DFT results

crystal; space group; theory; result; experiment
GeS2; Pm; r²SCAN+rVV10; V/N 22 A^3/atom; GeS2 (I-42d): volume = 22.88 Å³/atom (diffraction)
KMgHfF₇; Cmcm, #63; a hybrid's calculation of manganese's light (HSE06 ΔSCF on r²SCAN+U's structure, scaled to measurement); Eem(Mn²⁺) 2.25 eV; -